SCAN run on Mo3ReS4Te4 (space group Pm), P = 0.5 GPa finished: electronic DOS in a window of about ±0.4 eV centered on the Fermi energy = 0.307 states/eV per atom
r2SCAN+rVV10 run on Re2Se4Cl5 (space group P1) finished: ρ_calc = 4.803 g/cm³, mean nearest-neighbour distance = 2.249 angstrom, lattice parameter a = 6.235 angstrom, b lattice parameter = 6.445 angstrom, length of lattice vector c = 7.727 angstrom, average distance from the Se site to its first coordination shell = 2.222 angstrom
PBE run on wurtzite boron phosphide (space group P63mc) finished: polycrystalline shear wave velocity = 7.428 km s⁻¹, θD^el = 1066 K; vs experimental value: BP (F-43m): Debye temperature = 985 K
SevenNet-l3i5 (machine-learned potential) run on Ga3Al3P4As2 (space group Pmm2), uniaxially strained by -1% along [010] finished: ΔE vs. the undeformed cell = 0.676 meV per atom, uniaxial tensile stress (negative in compression) = -1.001 GPa
rev-vdW-DF2 run on ordered W0.5Mo0.5O3 (space group P21/m), uniaxially strained by -2% along [001] finished: longest Mo–X distance (X = first-shell neighbor) = 2.106 angstrom, average lateral strain = 0.151 %
r2SCAN+D3(BJ) run on ordered GaTe0.25Se0.75 (space group P2/m), (001)-plane biaxial strain: +4.5% finished: longest Te–X distance (X = first-shell neighbor) = 2.687 angstrom, strain perpendicular to the (001) plane = -2.477 %
EAM (force field) run on CoNiAl2 (space group P21), uniaxially strained by -1% along [100] finished: V/N = 12 Å³/atom
HSE06 run on InAlO2 (space group I4mm), at 8 GPa finished: theoretical band-gap energy = 3.5 eV
PET-MAD-S 1.6 (machine-learned potential) run on Zn2AsBr (space group P3m1) (remark: without LO-TO splitting) finished: highest Γ-point phonon frequency = 280 cm^-1
PET-OMAD-S+D3(BJ) (machine-learned potential) run on ordered AlSe0.5S0.5 (space group P3m1), (0001)-plane biaxial strain: +4.5% finished: V/N = 23 Å³/atom
SevenNet-l3i5 (machine-learned potential) run on Ga5AlN5As (space group Cm) (remark: without LO-TO splitting) finished: highest Γ-point phonon frequency = 613 cm^-1
PET-MAD-S 1.6 (machine-learned potential) run on ordered Sn0.0625Ge0.1875Si0.75 (space group R3m) finished: lowest zone-center optical phonon frequency (negative if imaginary) = 41.17 cm^-1
PBE run on ordered Cd0.5Zn0.5O (space group P3m1), (0001)-plane biaxial strain: +1.5% finished: ΔE vs. the undeformed cell = 2.601 meV per atom, mean in-plane stress σ∥ (positive = tensile) = 2.002 GPa
LDA run on ordered Cd0.75Zn0.25S (space group P3m1), (0001)-plane biaxial strain: +1.2% finished: strain perpendicular to the (0001) plane = -1.011 %
PBE run on Lu2Dy2Ni2C5 (space group Pmm2) finished: lattice parameter a = 3.584 angstrom, b lattice parameter = 11.50 angstrom, length of lattice vector c = 3.669 angstrom
r²SCAN run on BaCaHf2O6 (space group Pmm2) finished: V/N = 14 Å³/atom
r2SCAN+rVV10 run on cupric oxide (space group Cmce) finished: longest O–X distance (X = first-shell neighbor) = 1.965 angstrom
PBE run on ordered Hf0.5Ti0.5O2 (space group P21), uniaxially strained by -0.5% along [100] (remark: doubtful) finished: effective mass of electrons = 2.22 m₀
PBEsol run on AgSn2As2 (space group R-3m) finished: ρ_calc = 7.202 g/cm³, mean nearest-neighbour distance = 2.744 angstrom, lattice parameter a = 3.970 angstrom, length of lattice vector c = 25.09 angstrom, average of the 6 shortest interatomic distances from the Ag site = 2.764 angstrom
HSE06+D3(BJ) run on ordered Mg0.5Zn0.5O (space group R-3m), uniaxially strained by -0.5% along [11-20] finished: theoretical minimum vertical band gap = 4.046 eV; vs experimental value: Mg0.5Zn0.5O (alloy, P63mc): band gap = 4.5 eV (film)
HSE06 run on ordered In0.2Al0.8P (space group R3m) finished: theoretical minimum vertical band gap = 2.758 eV
SevenNet-0 (machine-learned potential) run on CaLa2Cu2O6 (space group I4/mmm) finished: C44 = 19.37 GPa, Hill-averaged Poisson ratio = 0.350, longitudinal wave speed cL in a polycrystal = 5.418 km s⁻¹, polycrystalline shear wave velocity = 2.603 km s⁻¹, θD^el = 370.0 K
LDA run on Ge8Si7C (space group Cm), P = 6 GPa finished: V/N = 18 Å³/atom
PBE run on HgZn5S4Se2 (space group Cm), +1.5% biaxial strain in the (001) plane finished: V/N = 23 Å³/atom
PBE run on B19 WIr finished: electronic DOS in a window of about ±0.2 eV centered on the Fermi energy = 0.606 states/eV per atom, mean carrier speed at the Fermi energy = 5.890 10⁵ m/s
LDA run on SnSi3C4 (space group P-43m), +1.6% uniaxial strain along [111] finished: lattice parameter a = 4.510 angstrom, ρ_calc = 4.545 g/cm³, mean nearest-neighbour distance = 1.928 angstrom, shortest bond length from Sn to its first coordination sphere = 2.094 angstrom, longest Sn–X distance (X = first-shell neighbor) = 2.105 angstrom, average lateral strain = -0.203 %
PET-OMat-S (machine-learned potential) run on CoPdSi2 (space group P4mm) finished: lowest zone-center optical phonon frequency (negative if imaginary) = 146.2 cm^-1
HSE06@PBE run on ordered SnS1.25Se0.75 (space group Cm), uniaxially strained by -1.2% along [010] finished: theoretical minimum vertical band gap = 1.199 eV; vs experimental value: unstrained SnS1.25Se0.75 (alloy, P-3m1): optical gap = 1.71 eV (300 K, piezoreflectance)
PBE run on TaWCN (space group P3m1) finished: formation energy = -0.4 eV atom⁻¹
PBE run on RuCoNiSi6 (space group P3m1), (0001)-plane biaxial strain: +0.75% finished: V/N = 14 Å³/atom
PBE run on HfZr2SnO8 (space group C222) (remark: doubtful) finished: directionally averaged hole effective mass (harmonic mean) = 3.238 m₀
PBE run on ScVAlAs (space group Pm) finished: theoretical band-gap energy = 0.0 eV